HSE06+D3 gives SbSeCl [C2/m] (+2% (100) biaxial strain) (remark: without LO-TO splitting) a top zone-centre optical mode of 241 cm⁻¹.
r²SCAN predicts that Pt2Mo-type VNi2 [Immm] has an atomic volume of 11 Å³/atom. Experimentally, it has a volume of 11.57 Å³/atom (diffraction).
LDA gives AgAlTe2 [R-3m] an atomic volume of 23 Å³/atom. Experimentally, AgAlTe2 (I-42d) has a volume of 29.31 Å³/atom (diffraction).
HSE06 gives InGa2BP4 [R3m] (-0.5% (0001) biaxial strain) a theoretical smallest valence-to-conduction band gap at the same k-point of 0.877 eV, an E_strained − E_unstrained of 0.576 meV per atom and a mean in-plane stress σ_∥ (positive = tensile) of -0.956 GPa.
PBEsol predicts that Al4ZnGa [P4/mmm] has an atomic volume of 16 Å³/atom.
BEEF-vdW predicts that BeCuAgSiS4 [I-4] has a heat of formation of -0.6 eV per atom.
r²SCAN predicts that Lu3O4Br [P4/mmm] has an electron effective mass of 0.37 m₀.
WC gives ZrNb3C2N2 [P3m1] an electronic DOS in a window of about ±0.2 eV centered on the Fermi energy of 0.625 states/eV per atom.
vdW-DF-cx gives Ti2InAlC [P4/mmm] (at the lattice parameters of Sc2InAlC) an electronic DOS in a window of about ±0.2 eV centered on the Fermi energy of 1.001 states/eV per atom.
optB88-vdW predicts that Sc2NbVSi2 [P-4m2] (remark: doubtful) has an atomic volume of 18 Å³/atom.
r²SCAN gives IrPt2Sn [P4/mmm] a heat of formation of -0.2 eV per atom.
PBEsol gives RbAgSeTe2 [C2/c] a theoretical E_g of 0.0 eV.